Computed values

TaFeS₄ in P6̄m2 was studied in PBE+D3(BJ), where its formation energy equals -0.77 eV per atom.
HfSiO₄ in I4₁md was studied in PBEsol, where its formation energy equals -3.07 eV per atom. Measurements on HfSiO4 (I41/amd) find a formation enthalpy of -2050 kJ/mol (powder, 298 K, drop solution calorimetry).
Within r²SCAN, Os2Ge3 in P-4c2 is found to have a formation energy of -0.07 eV per atom.
Within PBEsol, SnPb₃O in Pm3̄m is found to have a formation energy of -0.34 eV per atom.